First-principles data

Calculations on ZrAs (Fm-3m) with DFT (PBE) yield a near-Fermi-level density of states (DOS, window half-width ≈ 0.4 eV) of 0.525 states/eV per atom.
With r2SCAN meta-GGA, we obtain for a sheet of 1T-TiSe2 (P-3m1) (2 layers) a workfunction of 5.48 eV.
With SevenNet-l3i5+D3(BJ) (machine-learned potential), we obtain for the (110) surface of RhTaO4 (I41md) (9.5 Å film) an E_surf of 1.48 J/m^2.
With PET-OMat-S (machine-learned potential), we obtain for a neutral Ti-on-Te antisite in WTiS2Te2 (#187) (pure-element reservoirs, 24-atom supercell) (remark: doubtful: it includes the strain energy of another functional's geometry) a formation energy of 0.56 eV.
With r2SCANh, we obtain for a neutral vacant Sc site in rock-salt scandium mononitride (32-site supercell) (remark: doubtful: the moment doesn't fit the electron count, so bands are partly filled on this k-mesh) a calculated largest gap near E_F of 1.057 eV, a calculated E_LUMO − E_HOMO of 0.000 eV, a net spin magnetisation per cell of 0.750 Bohr magnetons and a largest local magnetic moment (spin contribution) of 0.088 Bohr magnetons. Measurements on undoped ScN (Fm-3m) find a band gap of 0.9 eV.
Calculations on substitutional Cl on the O site (site 2 of 3) in ordered Hf0.25Ti0.75O2 (#21) (substituted fraction x = 1/24) with DFT (PBEsol) (remark: doubtful) yield a net spin magnetisation per cell of 0.333 Bohr magnetons and a largest local magnetic moment (spin contribution) of 0.056 Bohr magnetons.
With DFT (PBE), we obtain for sodium bismuth sulfide (NaBiS2) (#166) a calculated electronic band gap of 1.50 eV. As measured, NaBiS2 (alloy, Fm-3m) has a band gap of 1.4 eV (nanostructure, optical absorption).
Calculations on Al6PAs2Sb3 (Pm) with DFT-LDA yield a conduction-band effective mass of 0.27 m₀.
With DFT (PBE), we obtain for the (010) surface of Be3ZnO4 (Amm2) (6.8 Å film) a mean nearest-neighbour (NN) spacing of 1.540 Å, a height difference between the highest and lowest nuclei in the film of 6.517 Å and a shortest interatomic contact of 1.443 Å.
Calculations on a 2D sheet of ordered GaTe0.5Se0.5 (#8) (number of layers: 2) with HSE06@PBE (remark: doubtful) yield a CBM depth below vacuum of 3.73 eV.
With MS2, we obtain for hexagonal titanium diboride a near-Fermi-level density of states (DOS, window half-width ≈ 0.4 eV) of 0.126 states/eV per atom.
With DFT-LDA, we obtain for the ordered PbS0.5Se0.5(100) surface (#31) (6.4 Å thick) (remark: doubtful: it includes the strain energy of another functional's geometry) an E_surf of 0.58 J/m^2.
With r2SCAN0, we obtain for a neutral vacant Se site (site 1 of 3) in InGa3Se3S (#156) (32-site supercell) a calculated largest gap near E_F of 1.533 eV and a calculated E_LUMO − E_HOMO of 1.533 eV.
Calculations on ScCoSi (#62) with MACE-MPA-0 (machine-learned potential) yield a formation energy from the elements of -0.84 eV atom⁻¹.
Calculations on the (11-20) surface of Ag2LiCl2Br (P3m1) (7.7 Å film) with PBE+D3 yield a CBM depth below vacuum of 3.98 eV.
Calculations on SiSb2O7 (#176) with DFT (PBE) yield a V/N of 15.2 A^3/atom.
With r2SCAN meta-GGA, we obtain for substitutional Si on the B site in calcite-type ferric borate (12.5% Si doping) (remark: not the ground state; doubtful: two programs disagree under PBEsol) a near-Fermi-level density of states (DOS, window half-width ≈ 0.4 eV) of 0.359 states/eV per atom and a near-E_F spin polarization of -99.98 %.
With DFT (PBE), we obtain for a neutral vacant Zn site (site 8 of 8) in zinc(II) sulfide (ZnS) (#156) (48-site supercell) a mean outward relaxation of the nearest neighbours around the defect of -0.038 Å and a maximum change in position of a host atom of 0.082 Å.
Calculations on the cubic strontium fluoride(311) surface (8.8 Å thick) with HSE06@PBE yield a calculated minimum direct band gap of 7.095 eV.
Calculations on a (001) thin film of Sc2InN3 (approx. thickness: 10 Å, orientation: {110} (parent cubic basis), substitution: Y for outermost Sc) with DFT (PBEsol) yield an IP of 2.88 eV.
Calculations on the ordered Si1.5Ge0.5C(100) surface (#44) (4.8 Å thick) with r2SCAN meta-GGA yield a near-Fermi-level density of states (DOS, window half-width ≈ 0.2 eV) of 0.459 states/eV per atom.
With DFT-LDA, we obtain for the AgTlTe(010) surface (#62) (9.7 Å thick) a CBM depth below vacuum of 3.87 eV.
Calculations on the orthorhombic copper germanium selenide(010) surface (#44) (11.9 Å thick) with DFT (PBE) (remark: doubtful) yield a near-Fermi-level density of states (DOS, window half-width ≈ 0.2 eV) of 0.149 states/eV per atom.
Calculations on ScBi2FeO6 (#146) with mBJ (remark: not the ground state) yield a largest local magnetic moment (spin contribution) of 4.123 Bohr magnetons.
With r2SCAN meta-GGA, we obtain for AlGa2Nb3N8 (#6) (remark: doubtful: it includes the strain energy of another functional's geometry) a mixing enthalpy with respect to Pm Ga3Nb3N8 and Pm Al3Nb3N8 of -2.417 meV/atom.
With r2SCAN meta-GGA, we obtain for substitutional La on the Ca site in C15 CaAl2 (#227) (25% La doping) a near-Fermi-level density of states (DOS, window half-width ≈ 0.4 eV) of 0.482 states/eV per atom.
With PBE+D3(BJ), we obtain for a 2D sheet of WMo3SeTe7 (#6) (1-layer slab) a mean nearest-neighbour (NN) spacing of 2.704 Å, a z_max − z_min of the atomic positions of 10.65 Å, a lattice parameter along the a axis of 3.426 Å and a unit-cell edge length b of 6.211 Å.
With DFT (PBEsol), we obtain for the C40 tantalum digermanide(0001) surface (13.5 Å thick) an E_surf of 2.01 J/m^2.
With RPBE, we obtain for aluminium niobate (AlNbO4) (#65) a calculated electronic band gap of 1.50 eV.
Calculations on Hf substituting for La in rock-salt LaSb (Fm-3m) (1 in 16) with DFT (PBEsol) yield an energy of substitution of 1.97 eV.
Calculations on the CsCuCl2Br(100) surface (#63) (7.2 Å thick) with DFT (PBEsol) yield an E_surf of 0.15 J/m^2.
With SCAN, we obtain for WMo3SeSTe6 (#6) a hole eff. mass (directional harmonic avg.) of 1.780 m₀.